DFT results

In the lab, Cr4AlCuS8 (F-43m) at ambient pressure shows an ordered moment of 2.2 μB (for Cr, 2 K, powder neutron diffraction). At the SCAN level, Cr4AlCuS8 (F-43m, #216) (at 12 GPa) shows a max. atomic spin moment m_s of 2.883 μ_B.
At the SevenNet-l3i5 (machine-learned potential) level, WMo (Cmmm) shows an average volume per atom of 16.1 Å3/atom.